| Formula | Symmetry | System | experimental value | Method | Calculated E_gap [eV] |
|---|---|---|---|---|---|
| Ag3InGa2Se6 | I-4 | - | - | r2SCAN | 0.67 |
| SrIBr | #62 | - | optical gap = 5.7 eV (78 K) | HSE06 | 5.12 |
| KMgAs | #129 | - | - | HSE06 | 2.03 |
| face-centered cubic Sr | - | no spin | Sr (Fm-3m): band gap = 0 eV (a metal, no gap) | r2SCAN+rVV10 | 0.00 |
| La3CuGe3 | #44 | - | - | r2SCAN | 0.00 |
| Ag16In15TaTe24Se8 | P1 | - | - | HSE06 | 0.29 |
| CuTa3O8 | P21/c | - | - | HSE06 | 2.26 |
| Y2BC2 | #139 | - | - | r2SCAN+rVV10 | 0.00 |
| MgTiRh | #129 | - | - | r2SCAN+rVV10 | 0.00 |
| PbSn(BO3)2 | #148 | - | - | an optimally tuned hybrid with spin-orbit coupling | 5.72 |
| Tl2Sc3Te6 | #12 | - | - | r2SCAN | 0.00 |
| Ti4MoC5 | #166 | - | - | r2SCAN | 0.00 |